RhPtSn (P63/mmc, hexagonal)
functional: r2SCAN
reflectivity (450 nm): 43 %
reflectivity (550 nm): 47 %
reflectivity (633 nm): 50 %
reflectivity (650 nm): 51 %

CaScO(AsO4) (C2/c, monoclinic)
functional: r2SCAN + SOC
spin splitting ΔE_VB: 0.00 meV
spin-splitting coefficient α_VB: 0.00 eV Å
energy separation of the spin-split conduction bands: 0.00 meV
CB spin-splitting coefficient α: 0.00 eV Å

ordered TlSe0.5S0.5 (Fmmm, orthorhombic)
functional: r2SCAN+rVV10
average Bader volume per Tl atom: 25.1 Å^3
average Bader volume per Se atom: 30.1 Å^3
average Bader volume per S atom: 28.2 Å^3

Cr2O(PO4) (C2/c)
functional: r2SCAN+U
stiffness coefficient c11: 339 GPa
stiffness coefficient c12: 132 GPa
stiffness coefficient c13: 115 GPa
stiffness coefficient c22: 248 GPa
stiffness coefficient c23: 105 GPa
stiffness coefficient c33: 210 GPa

boron subarsenide (B6As)
functional: r2SCAN
shear modulus: 184 GPa
modulus of elasticity in tension: 418 GPa
Poisson's ratio ν: 0.14
theoretical density: 3.60 g/cm³
bulk modulus B: 190 GPa
universal anisotropy factor A_U: 0.03
measured: density = 3.583 g/cm³ (boron carbide type, rhombohedral, 300 K, X-ray), bulk modulus = 150 GPa (powder, 300 K, synchrotron X-ray diffraction in a diamond anvil cell)

La3AlTe6 (Cmc21, orthorhombic)
functional: r2SCAN+rVV10
average Bader charge of La: 1.74 e
average Bader charge of Al: 1.99 e
average Bader charge of Te: -1.20 e

TbRuSi (Pnma, orthorhombic)
functional: r2SCAN
average Bader volume per Tb atom: 16.2 Å^3
average Bader volume per Ru atom: 20.8 Å^3
average Bader volume per Si atom: 16.6 Å^3

Au4Al (P213, cubic)
functional: r2SCAN
shear modulus: 18.8 GPa
modulus of elasticity in tension: 54.1 GPa
Poisson's ratio ν: 0.44
theoretical density: 15.9 g/cm³
bulk modulus B: 143 GPa
universal anisotropy factor A_U: 1.9
measured: Au4Al (cubic): density = 16.38 g/cm³ (X-ray density from lattice constant)